Computed values

BiSbSeTe2 [Pm] | PET-OMAD-S+D3(BJ) (machine-learned potential) | modulus of rigidity (Hill average): 20.35 GPa | Hill-averaged Young's modulus: 52.89 GPa | Poisson's ratio νH in the Hill approximation: 0.300
S₄Se₅ [P1] | PET-OMAD-S+D3(BJ) (machine-learned potential) | modulus of rigidity (Hill average): 15.96 GPa | Hill-averaged Young's modulus: 40.71 GPa | maximum zone-centre phonon frequency ω_max of the modelled cell: 320.6 cm⁻¹ | Poisson's ratio νH in the Hill approximation: 0.275 | vL (polycrystal): 3.366 km s⁻¹ | isotropic aggregate VS: 1.874 km s⁻¹
β-mercuric sulfide | LDA | modulus of rigidity (Hill average): 15.78 GPa | Hill-averaged Young's modulus: 43.78 GPa | elastic constant C11: 75.87 GPa | elastic constant C12: 59.55 GPa | elastic constant C44: 24.49 GPa | Poisson's ratio νH in the Hill approximation: 0.388 [measured: C11 = 81.3 GPa (β, 300 K), C12 = 62.2 GPa (β, 300 K), C44 = 26.4 GPa (cubic)]
PdSi₄Ti₃ [Pm] | MACE-MPA-0 (machine-learned potential) | modulus of rigidity (Hill average): 46.44 GPa | Hill-averaged Young's modulus: 123.7 GPa | Poisson's ratio νH in the Hill approximation: 0.332
AlB₃P₄ [P-43m] | GFN1-xTB (tight binding) | modulus of rigidity (Hill average): 76.68 GPa | Hill-averaged Young's modulus: 190.7 GPa | elastic constant C11: 207.2 GPa | elastic constant C12: 82.33 GPa | elastic constant C44: 87.97 GPa
FePd [P63/mmc] | MEAM (force field) | modulus of rigidity (Hill average): 44.15 GPa | Hill-averaged Young's modulus: 121.9 GPa | elastic constant C11: 282.9 GPa | elastic constant C12: 165.3 GPa | elastic constant C13: 119.2 GPa | elastic constant C33: 202.8 GPa
magnesium orthosilicate [Fd-3m] | rigid-ion Morse (force field) | modulus of rigidity (Hill average): 98.75 GPa | Hill-averaged Young's modulus: 250.9 GPa | elastic constant C11: 298.3 GPa | elastic constant C12: 124.1 GPa | elastic constant C44: 107.4 GPa [measured: shear modulus = 119 GPa (single crystal, Brillouin scattering), C11 = 327 GPa (ringwoodite (γ), single crystal, Brillouin scattering), C12 = 112 GPa (γ, spinel type (ringwoodite)), C44 = 126 GPa (ringwoodite, single crystal, 298 K, adiabatic); Mg2SiO4 (Pnma): Young's modulus = 198 GPa (296 K, from the bulk modulus and Poisson's ratio measured by Chung)]
BNiPd [Pmn2₁] | SevenNet-0 (machine-learned potential) | modulus of rigidity (Hill average): 20.24 GPa | Hill-averaged Young's modulus: 58.74 GPa | Poisson's ratio νH in the Hill approximation: 0.452 | vL (polycrystal): 5.144 km s⁻¹ | isotropic aggregate VS: 1.530 km s⁻¹ | ΘD (elastic): 231.6 K
Ga₂In₂P₃Sb [R3m] | SevenNet-l3i5 (machine-learned potential) (remark: doubtful: the cell is unstable against strain in DFT) | modulus of rigidity (Hill average): 31.14 GPa | Hill-averaged Young's modulus: 78.83 GPa | elastic constant C11: 100.5 GPa | elastic constant C12: 34.64 GPa | elastic constant C13: 30.74 GPa | elastic constant C33: 112.0 GPa
Mg₂Na₄S₃Se [Fmm2] | MACE-MPA-0 (machine-learned potential) | modulus of rigidity (Hill average): 13.65 GPa | Hill-averaged Young's modulus: 35.18 GPa | maximum zone-centre phonon frequency ω_max of the modelled cell: 298.9 cm⁻¹ | excess enthalpy over a mechanical mixture of P-4m2 Na₂MgSe₂ and P-4m2 Na₂MgS₂: 1.898 meV per atom | Poisson's ratio νH in the Hill approximation: 0.288 | vL (polycrystal): 4.817 km s⁻¹
GaIn₂Sb₃ [I-4m2] | PBE | modulus of rigidity (Hill average): 20.90 GPa | Hill-averaged Young's modulus: 53.16 GPa | elastic constant C11: 69.62 GPa | elastic constant C12: 17.54 GPa | elastic constant C13: 29.15 GPa | elastic constant C33: 58.41 GPa
Ge₃Li₄N₄O₄Sn [P1] | MACE-MPA-0 (machine-learned potential) | modulus of rigidity (Hill average): 51.44 GPa | Hill-averaged Young's modulus: 125.9 GPa | maximum zone-centre phonon frequency ω_max of the modelled cell: 732.9 cm⁻¹ | excess enthalpy over a mechanical mixture of Pca21 LiSnNO and Pca21 LiGeNO: 2.034 meV per atom | Poisson's ratio νH in the Hill approximation: 0.224 | vL (polycrystal): 5.857 km s⁻¹
Al₂Ba₃Nb₂O₁₂Sr [I4mm] | PBEsol | modulus of rigidity (Hill average): 109.2 GPa | Hill-averaged Young's modulus: 269.8 GPa | maximum zone-centre phonon frequency ω_max of the modelled cell: 876.2 cm⁻¹ | excess enthalpy over a mechanical mixture of P4/mmm Sr₂AlNbO₆ and P4/mmm Ba₂AlNbO₆: 1.826 meV per atom | Poisson's ratio νH in the Hill approximation: 0.236 | vL (polycrystal): 7.143 km s⁻¹
Cd₄MgTe₆Zn [Cm] | PET-OMat-S (machine-learned potential) | modulus of rigidity (Hill average): 13.92 GPa | Hill-averaged Young's modulus: 36.95 GPa | maximum zone-centre phonon frequency ω_max of the modelled cell: 241.1 cm⁻¹ | excess enthalpy over a mechanical mixture of Imm2 MgCd₂Te₃ and Imm2 ZnCd₂Te₃: 1.039 meV per atom | Poisson's ratio νH in the Hill approximation: 0.328 | vL (polycrystal): 3.236 km s⁻¹
S₈Sn₃Zr [R-3m] | MACE-MPA-0 (machine-learned potential) | modulus of rigidity (Hill average): 22.48 GPa | Hill-averaged Young's modulus: 56.06 GPa | elastic constant C11: 72.94 GPa | elastic constant C12: 22.81 GPa | elastic constant C13: 16.15 GPa | elastic constant C33: 76.41 GPa
CoNiPt₂ [Pmmm] | EAM (force field) | modulus of rigidity (Hill average): 60.90 GPa | Hill-averaged Young's modulus: 167.5 GPa | Poisson's ratio νH in the Hill approximation: 0.375 | vL (polycrystal): 4.294 km s⁻¹ | isotropic aggregate VS: 1.919 km s⁻¹ | ΘD (elastic): 275.9 K